First-principles data

[MACE-MPA-0 (machine-learned potential)] KI (P63/mmc), at 1 gigapascals (remark: without LO-TO splitting): maximum zone-center phonon frequency (no LO-TO splitting) = 136 cm^-1 [measured: KI (Fm-3m): highest zone-centre phonon = 101 cm⁻¹ (film, far-infrared transmission)]